PBEsol, harmonic predicts that Rb2NiF6 in Fm-3m has a lowest optical phonon at Γ (negative if imaginary) by PBEsol of 79 cm⁻¹, a highest phonon at Γ without the LO shift by PBEsol of 632 cm⁻¹, a lowest phonon among the waves that double the cell (negative if imaginary) by PBEsol of 40 cm⁻¹, a most imaginary phonon (negative, or 0 if there is none) by PBEsol of 0 cm⁻¹, a top of the phonon spectrum by PBEsol of 657 cm⁻¹ and a mean phonon frequency by PBEsol of 259 cm⁻¹. PBEsol, harmonic predicts that γ-LiFeO2 in I41/amd has a lowest optical phonon at Γ (negative if imaginary) by PBEsol of 72 cm⁻¹, a highest phonon at Γ without the LO shift by PBEsol of 515 cm⁻¹, a lowest phonon among the waves that double the cell (negative if imaginary) by PBEsol of 80 cm⁻¹, a most imaginary phonon (negative, or 0 if there is none) by PBEsol of 0 cm⁻¹, a top of the phonon spectrum by PBEsol of 558 cm⁻¹ and a mean phonon frequency by PBEsol of 329 cm⁻¹. PBEsol, harmonic predicts that La2Al in P63/mmc has a lowest optical phonon at Γ (negative if imaginary) by PBEsol of 45 cm⁻¹, a highest phonon at Γ without the LO shift by PBEsol of 228 cm⁻¹, a lowest phonon among the waves that double the cell (negative if imaginary) by PBEsol of -44 cm⁻¹, a most imaginary phonon (negative, or 0 if there is none) by PBEsol of -44 cm⁻¹ and a top of the phonon spectrum by PBEsol of 231 cm⁻¹. PBEsol, harmonic gives LiCa2Pd2 in Immm a lowest optical phonon at Γ (negative if imaginary) by PBEsol of 97 cm⁻¹, a highest phonon at Γ without the LO shift by PBEsol of 406 cm⁻¹, a lowest phonon among the waves that double the cell (negative if imaginary) by PBEsol of 58 cm⁻¹, a most imaginary phonon (negative, or 0 if there is none) by PBEsol of 0 cm⁻¹, a top of the phonon spectrum by PBEsol of 413 cm⁻¹ and a mean phonon frequency by PBEsol of 167 cm⁻¹. PBEsol, harmonic predicts that rock-salt ScSe in Fm-3m (at: L) has a lowest optical phonon at Γ (negative if imaginary) by PBEsol of 246 cm⁻¹, a highest phonon at Γ without the LO shift by PBEsol of 246 cm⁻¹, a lowest phonon among the waves that double the cell (negative if imaginary) by PBEsol of 54 cm⁻¹, a most imaginary phonon (negative, or 0 if there is none) by PBEsol of 0 cm⁻¹, a top of the phonon spectrum by PBEsol of 251 cm⁻¹ and a mean phonon frequency by PBEsol of 159 cm⁻¹. PBEsol, harmonic predicts that BeAl2O4 in R32 has a lowest optical phonon at Γ (negative if imaginary) by PBEsol of 135 cm⁻¹, a highest phonon at Γ without the LO shift by PBEsol of 1044 cm⁻¹, a lowest phonon among the waves that double the cell (negative if imaginary) by PBEsol of 50 cm⁻¹, a most imaginary phonon (negative, or 0 if there is none) by PBEsol of 0 cm⁻¹, a top of the phonon spectrum by PBEsol of 1134 cm⁻¹ and a mean phonon frequency by PBEsol of 515 cm⁻¹. PBEsol, harmonic predicts that Li7Si2 in P-3m1 has a lowest optical phonon at Γ (negative if imaginary) by PBEsol of 113 cm⁻¹, a highest phonon at Γ without the LO shift by PBEsol of 422 cm⁻¹, a lowest phonon among the waves that double the cell (negative if imaginary) by PBEsol of 78 cm⁻¹, a most imaginary phonon (negative, or 0 if there is none) by PBEsol of 0 cm⁻¹, a top of the phonon spectrum by PBEsol of 448 cm⁻¹ and a mean phonon frequency by PBEsol of 290 cm⁻¹. PBEsol, harmonic predicts that PtGeSe in Pca21 (element: Ge) has a lowest optical phonon at Γ (negative if imaginary) by PBEsol of 98 cm⁻¹, a highest phonon at Γ without the LO shift by PBEsol of 257 cm⁻¹, a lowest phonon among the waves that double the cell (negative if imaginary) by PBEsol of 60 cm⁻¹, a most imaginary phonon (negative, or 0 if there is none) by PBEsol of 0 cm⁻¹, a top of the phonon spectrum by PBEsol of 272 cm⁻¹ and a mean phonon frequency by PBEsol of 177 cm⁻¹. PBEsol, harmonic predicts that Mg2CdIn in Fm-3m has a lowest optical phonon at Γ (negative if imaginary) by PBEsol of 78 cm⁻¹, a highest phonon at Γ without the LO shift by PBEsol of 179 cm⁻¹, a lowest phonon among the waves that double the cell (negative if imaginary) by PBEsol of -35 cm⁻¹, a frequency of the most imaginary phonon by PBEsol (negative, or 0 if there is none) of -35 cm⁻¹ and a top of the phonon spectrum by PBEsol of 210 cm⁻¹. PBEsol, harmonic gives YAu2Si2 in I4/mmm a lowest optical phonon at Γ (negative if imaginary) by PBEsol of 55 cm⁻¹, a highest phonon at Γ without the LO shift by PBEsol of 487 cm⁻¹, a lowest phonon among the waves that double the cell (negative if imaginary) by PBEsol of 46 cm⁻¹, a most imaginary phonon (negative, or 0 if there is none) by PBEsol of 0 cm⁻¹, a top of the phonon spectrum by PBEsol of 487 cm⁻¹ and a mean phonon frequency by PBEsol of 172 cm⁻¹. PBEsol, harmonic predicts that LuMg2Ga2 in I4/mmm (element: Lu) has a lowest optical phonon at Γ (negative if imaginary) by PBEsol of 89 cm⁻¹, a highest phonon at Γ without the LO shift by PBEsol of 317 cm⁻¹, a lowest phonon among the waves that double the cell (negative if imaginary) by PBEsol of 55 cm⁻¹, a most imaginary phonon (negative, or 0 if there is none) by PBEsol of 0 cm⁻¹, a top of the phonon spectrum by PBEsol of 331 cm⁻¹ and a mean phonon frequency by PBEsol of 162 cm⁻¹. PBEsol, harmonic predicts that IrZn2 in Cmcm (element: Zn) has a lowest optical phonon at Γ (negative if imaginary) by PBEsol of 73 cm⁻¹, a highest phonon at Γ without the LO shift by PBEsol of 248 cm⁻¹, a lowest phonon among the waves that double the cell (negative if imaginary) by PBEsol of 46 cm⁻¹, a most imaginary phonon (negative, or 0 if there is none) by PBEsol of 0 cm⁻¹, a top of the phonon spectrum by PBEsol of 248 cm⁻¹ and a mean phonon frequency by PBEsol of 153 cm⁻¹. PBEsol, harmonic predicts that zinc-blende ZnS in F-43m has a lowest optical phonon at Γ (negative if imaginary) by PBEsol of 279 cm⁻¹, a highest phonon at Γ without the LO shift by PBEsol of 279 cm⁻¹, a lowest phonon among the waves that double the cell (negative if imaginary) by PBEsol of 70 cm⁻¹, a most imaginary phonon (negative, or 0 if there is none) by PBEsol of 0 cm⁻¹, a top of the phonon spectrum by PBEsol of 339 cm⁻¹ and a mean phonon frequency by PBEsol of 214 cm⁻¹. Measurements on it find a highest zone-centre phonon of 277.5 cm⁻¹ (16 K, Raman scattering). PBEsol, harmonic predicts that CaCo2Si2 in I4/mmm has a lowest optical phonon at Γ (negative if imaginary) by PBEsol of 217 cm⁻¹, a highest phonon at Γ without the LO shift by PBEsol of 403 cm⁻¹, a lowest phonon among the waves that double the cell (negative if imaginary) by PBEsol of 117 cm⁻¹, a most imaginary phonon (negative, or 0 if there is none) by PBEsol of 0 cm⁻¹, a top of the phonon spectrum by PBEsol of 403 cm⁻¹ and a mean phonon frequency by PBEsol of 266 cm⁻¹. PBEsol, harmonic predicts that AgI in P63/mmc (element: Ag) has a lowest optical phonon at Γ (negative if imaginary) by PBEsol of 20 cm⁻¹, a highest phonon at Γ without the LO shift by PBEsol of 109 cm⁻¹, a lowest phonon among the waves that double the cell (negative if imaginary) by PBEsol of 12 cm⁻¹ and a top of the phonon spectrum by PBEsol of 116 cm⁻¹. Experiment gives AgI (P63mc) a highest zone-centre phonon of 112 cm⁻¹ (nanostructure, Raman scattering). PBEsol, harmonic gives MgTiH4 in R-3m a lowest optical phonon at Γ (negative if imaginary) by PBEsol of 187 cm⁻¹, a highest phonon at Γ without the LO shift by PBEsol of 1490 cm⁻¹, a lowest phonon among the waves that double the cell (negative if imaginary) by PBEsol of 125 cm⁻¹, a most imaginary phonon (negative, or 0 if there is none) by PBEsol of 0 cm⁻¹, a top of the phonon spectrum by PBEsol of 1490 cm⁻¹ and a mean phonon frequency by PBEsol of 831 cm⁻¹.